{"formula": "ScInAlN3", "sg": "P3m1", "xc": "DFT (PBE)", "θ_D^el [K]": 667.2}
{"formula": "Mg2Si", "sg": "Fm-3m", "case": "+1% uniaxial strain along [111]", "xc": "HSEsol", "theoretical electronic band gap [eV]": 0.50, "observed": "unstrained Mg2Si (antifluorite, Fm-3m): band gap 0.77 eV (0 K)"}
{"formula": "Li2CN2", "sg": "I4/mmm", "case": "-3% biaxial strain in the (001) plane", "xc": "DFT (PBEsol)", "m_h* (harmonic average over directions) [mₑ]": 1.069, "VRH shear modulus G [GPa]": 15.34, "Young's modulus (Voigt–Reuss–Hill average) [GPa]": 42.39, "stiffness matrix element C11 [GPa]": 68.65, "stiffness matrix element C12 [GPa]": 40.12}
{"formula": "LiBaAs", "sg": "P-6m2", "case": "at 1.5 GPa", "xc": "GW (G0W0@PBE)", "theoretical direct band gap [eV]": 1.103}
{"formula": "wurtzite cadmium selenide", "xc": "DFT (PBEsol)", "heat of formation [eV atom⁻¹]": -0.55, "observed": "formation enthalpy -141.9 kJ/mol (α, 298.15 K, from vapour pressure at 813-1013 K, Knudsen effusion)"}
{"formula": "magnesium metagermanate ilmenite", "xc": "DFT-LDA", "volume per atom [A^3/atom]": 9.5, "observed": "volume 9.67 Å³/atom (diffraction)"}
{"formula": "hexagonal YGa₂", "sg": "No. 191", "case": "+3.6% biaxial strain in the (0001) plane, other dimensions held", "xc": "r2SCAN meta-GGA", "mean density of states in a window of roughly ±0.2 eV centred on E_F [states/eV per atom]": 0.453, "average v_F [10⁵ m/s]": 6.175, "direction-averaged ω_p [eV]": 4.843, "basal-plane Drude plasma energy ħω_p [eV]": 5.130, "c-axis unscreened plasma energy [eV]": 4.211, "ρ × λ (directional average) [10⁻¹⁶ Ω m²]": 14.97}
{"formula": "WNbGeSi3", "sg": "P4mm", "xc": "r2SCAN meta-GGA", "bulk modulus [GPa]": 196}